Simulation summary

| Crystal | Space group | System | Functional | Remark | Result | measured |
|---|---|---|---|---|---|---|
| BaAu8Cu4 intermetallic | C2/m | neutral gold-on-copper antisite defect, 26-atom supercell, elemental reference states | HSE06 | doubtful: it includes the strain energy of another functional's geometry | E_f 0.11 eV | - |
| ordered W0.2Mo0.8S0.8Se1.2 | Cm | two-dimensional (2D) nanosheet, number of layers: 1 | N12 | - | calculated Eg^dir 1.518 eV | - |
| L12 Ag3Au | Pm-3m | - | SCAN+rVV10 | - | D(E) averaged from about 0.4 eV below to about 0.4 eV above EF 0.257 states/eV per atom | - |
| AuAg4Sn intermetallic | - | (010) thin film, slab thickness of about 9 Å, indexed in the ordered cell, Sn atoms nearest the surface replaced with Sb | HSE06 | - | vacuum work function 4.38 eV | - |
| wurtzite InAs | P63mc | Pd substituting for In, 5.56% Pd | CAM-B3LYP | doubtful | calculated max. energy gap near EF 1.624 eV; calculated HOMO-LUMO energy gap ΔEHL 1.624 eV; net spin magnetisation per cell 1 Bohr magnetons; maximum local spin moment 0.048 Bohr magnetons | InAs (wurtzite, P63mc): band gap = 0.48 eV (nanostructure, 10 K, polarized photocurrent spectroscopy) |
| Sr2SnO4 | P42/ncm | - | r2SCAN | - | formation energy -2.68 eV atom⁻¹ | - |
| CaY2Zn2 intermetallic | P4/mbm | (101) surface plane, 11.8 Å thin film | PET-OMAD-S (machine-learned potential) | - | surface energy γ 0.92 J/m² | - |
| NiWO4 | P2/c | - | r2SCAN | not the ground state | calculated max. energy gap near EF 1.707 eV; calculated HOMO-LUMO energy gap ΔEHL 1.707 eV | band gap = 2.97 eV (wolframite) |